compound & symmetry & case & functional & remark & result & experiment \\
\hline
tetragonal Hf$_2$Ge & I4/mcm, #140 & - & r2SCAN & - & electronic DOS in a window of about ±0.2 eV centered on the Fermi energy 0.354 states/eV per atom & - \\
monoclinic silica & C2/c, #15 & - & r2SCAN & - & mean atomic volume 14 Å^3/atom & SiO2 (P3221): volume 12.56 Å³/atom (diffraction) \\
CsGdCdTe3 & Cmcm & - & PBE+U & - & formation energy -1.3 eV per atom & - \\
trigonal SnW$_3$S$_7$Se & P3m1, #156 & - & PBE+D3(BJ) & - & formation energy -0.6 eV per atom & - \\
AlGaIn2N4 & P3m1, No. 156 & +1.2% uniaxial deformation along [0001] & PBEsol & - & orientationally averaged effective hole mass (harmonic average) 0.225 m0; strain energy 1.519 meV/atom; uniaxial stress (tension positive) 3.208 GPa & - \\
orthorhombic TiSnSi$_2$O$_8$ & Pmmm, #47 & - & PBE & without LO-TO splitting & highest optical phonon frequency at Γ 868 cm-1 & - \\
tetragonal WHfTe$_8$ & P422, #89 & - & MACE-MPA-0 (machine-learned potential) & - & mean atomic volume 30 Å^3/atom & - \\
tetragonal VMgPCl & P4/mmm, #123 & -1.5% biaxial strain in the (001) plane & LDA (VWN) & doubtful & electronic DOS in a window of about ±0.4 eV centered on the Fermi energy 0.722 states/eV per atom & - \\
niobium dioxide & - & freestanding sheet, -0.8% uniaxial strain along a shortest lattice vector & rev-vdW-DF2 & doubtful: the cells may differ in a second way, such as a distortion that only some of them made, so their differences needn't come from the stated change & work function φ 7.6 eV & - \\
trigonal Mg$_3$O$_2$Se & P-3m1, #164 & - & WC & - & mean atomic volume 13 Å^3/atom & - \\
hexagonal ReTiS$_4$ & P-6m2, #187 & - & PBE+D3(BJ) & - & ρ$_{calc}$ 5.703 g/cm³; mean nearest-neighbour (NN) spacing 2.404 angstrom; lattice parameter along the a axis 3.254 angstrom; c lattice constant 11.51 angstrom; avg. NN distance at the Ti site (6 neighbors) 2.414 angstrom & - \\
Mg3Zn3S5Se & P3m1 & - & HSE06@PBE & - & calculated minimum direct band gap 2.880 eV & - \\
RbO4I & F-43m & at 3 GPa & PBE0 & - & calculated minimum direct band gap 4.359 eV & - \\
monoclinic InSc$_2$N$_3$ & C2/m, #12 & +1.6% biaxial strain in the (001) plane & LDA & - & strain energy 7.052 meV/atom; average in-plane stress (tensile positive) 6.450 GPa & - \\
Zn2SeS & P-4m2 & - & HSE06 & - & calculated bandgap energy 2.5 eV & - \\
trigonal GaAlSb$_2$ & P3m1, #156 & - & PBEsol & - & mean atomic volume 29 Å^3/atom & - \\
orthorhombic NiPdCoFe & Pmmm, #47 & +3% biaxial strain in the (100) plane & PBEsol & - & lattice parameter along the a axis 3.427 angstrom; b-axis length 3.688 angstrom; c lattice constant 3.802 angstrom; ρ$_{calc}$ 9.672 g/cm³; mean nearest-neighbour (NN) spacing 2.517 angstrom; distance from nickel to the closest atom in its first coordination shell 2.517 angstrom & - \\
orthorhombic Nb$_2$ZrHfO$_8$ & Pmm2, #25 & - & r2SCAN & doubtful & electronic DOS in a window of about ±0.4 eV centered on the Fermi energy 0.612 states/eV per atom & - \\
hexagonal CoRu$_2$Ir & P-6m2, #187 & - & PBEsol & - & ⟨ρλ⟩ (orientational average) 5.606 10⁻¹⁶ Ω m²; resistivity–mean free path product in the basal plane 5.199 10⁻¹⁶ Ω m²; ρλ product along [001] 6.644 10⁻¹⁶ Ω m² & - \\
monoclinic Bi$_4$Pb$_7$Se$_{13}$ & C2/m, #12 & +0.5% uniaxial strain along [100] & PBEsol & - & calculated minimum direct band gap 0.412 eV & unstrained Bi4Pb7Se13 (monoclinic, C2/m): band gap 0.29 eV \\
InGa3Se2S2 & P3m1 & -3% uniaxial strain along [1-100] & PBE+D3(BJ) & - & lattice parameter along the a axis 3.674 angstrom; c lattice constant 15.99 angstrom; ρ$_{calc}$ 4.759 g/cm³; mean nearest-neighbour (NN) spacing 2.436 angstrom; distance from indium to the closest atom in its first coordination shell 2.493 angstrom; distance from In to its farthest first-shell neighbor 2.619 angstrom & - \\
ZnSiSe$_3$ & - & freestanding sheet & LDA & doubtful & work function φ 5.1 eV & - \\
Ag2CoSnO4 & C2/m & spins ferromagnetic & LDA & - & maximum local spin moment 2.592 Bohr magnetons & - \\
tetragonal Zn$_3$Mn$_8$Y & I4$_1$/amd, #141 & - & PBE & - & mean atomic volume 13 Å^3/atom & - \\
rock-salt hafnium carbide & Fm-3m, #225 & - & MACE-MPA-0 (machine-learned potential) & - & polycrystalline longitudinal sound velocity 6.677 km s⁻¹; transverse elastic wave velocity in the polycrystal 4.037 km s⁻¹; elastic Debye temperature θ$_D$ 571.3 K & Debye temperature 549 K (calorimetric, per gram-atom basis, average or preferred value, low-temperature heat capacity) \\
tetragonal mercurous bromide & I4/mmm, #139 & -0.8% uniaxial strain along [100] & rev-vdW-DF2 & doubtful & orientationally averaged effective hole mass (harmonic average) 0.650 m0 & - \\
tetragonal CaLiSb & P4/nmm, #129 & - & PET-OMat-S+D3(BJ) (machine-learned potential) & - & elastic tensor component C$_{44}$ 32.05 GPa; Hill-averaged Poisson ratio 0.200; polycrystalline longitudinal sound velocity 4.547 km s⁻¹; transverse elastic wave velocity in the polycrystal 2.784 km s⁻¹; elastic Debye temperature θ$_D$ 318.6 K & - \\
tetragonal WHfO$_5$ & I4mm, #107 & - & LDA+U & - & mean atomic volume 19 Å^3/atom & - \\
La3Al & Pm-3m & - & PBEsol & - & ρ$_{calc}$ 6.308 g/cm³; mean nearest-neighbour (NN) spacing 3.457 angstrom; lattice parameter along the a axis 4.888 angstrom; avg. NN distance at the Al site (12 neighbors) 3.457 angstrom & density 5.576 g/cm³ (cubic, X-ray density), a = 5.093 Å (Cu3Au type) \\
monoclinic CuLaS$_2$ & P2$_1$/c, #14 & -1% uniaxial strain along [010] & PBE+U & - & calculated minimum direct band gap 1.564 eV & - \\
trigonal Mn$_4$Mg$_2$S$_5$Se & P3m1, #156 & - & MACE-MPA-0 (machine-learned potential) & - & lowest zone-center optical phonon frequency (negative if imaginary) 33.71 cm-1 & - \\
hexagonal cobalt(II) telluride & P6$_3$/mmc, #194 & - & LDA & - & electronic DOS in a window of about ±0.2 eV centered on the Fermi energy 0.817 states/eV per atom; average Fermi velocity 3.902 10⁵ m/s & - \\